First-principles data

zinc-blende GeSn, +1.5% (001) biaxial strain by GFN1-xTB (tight binding) -> volume 29 Å^3/atom
rhombohedral GeN₈Si₃SnZr (R3m), uniaxial [0001] strain of -1.2% by GLLB-SC -> computed smallest valence-to-conduction band gap at the same k-point 2.309 eV
orthorhombic Al₂AsGaSb₂ (Imm2) by DFT-PBE -> formation enthalpy -0.2 eV per atom
cubic CrF₆Rb₂ (Fm-3m), +2% (001) biaxial strain by DFT-PBE -> volume 18 Å^3/atom [experimental value: unstrained CrF6Rb2 (Fm-3m): volume = 17.20 Å³/atom (diffraction)]
GaAlAs2 (Cm), P1 order by HSE06@PBE -> computed band gap Eg 1.6 eV
orthorhombic Br₈PdPt (Imm2) by RPBE -> volume 30 Å^3/atom
tetragonal KNbO₆SrZr (P4/nmm), +1.5% (001) biaxial strain by PET-MAD-S 1.6 (machine-learned potential) -> volume 14 Å^3/atom
33R-carborundum (R3m), uniaxial [1-100] strain of -3% by DFT (LDA) -> computed smallest valence-to-conduction band gap at the same k-point 2.979 eV [experimental value: unstrained SiC (3C, F-43m): smallest direct gap = 6.0 eV (298 K)]
ilmenite zinc tin trioxide, +2% (0001) biaxial strain by hybrid DFT (HSE06) -> computed band gap Eg 2.9 eV [experimental value: unstrained ZnSnO3 (R-3): optical gap = 3.7 eV (at an unstated temperature, by optical absorption)]
orthorhombic barium plumbate, C2/m before relaxation by DFT (r2SCAN) (remark: doubtful: it includes the strain energy of another functional's geometry) -> formation enthalpy -2.0 eV per atom
TaMoSe4 (P-6m2) by DFT (LDA) (remark: doubtful: it includes the strain energy of another functional's geometry) -> formation enthalpy -0.8 eV per atom
orthorhombic Cu₅PdSn₂ (Pmm2) by PET-OMat-S (machine-learned potential) -> GH 33.62 GPa, VRH Young's modulus 91.49 GPa, polycrystalline Poisson's ratio ν (Hill average) 0.361, longitudinal acoustic velocity (polycrystalline average) 4.076 km/s, vt (polycrystal) 1.903 km/s, ΘD (elastic) 259.9 K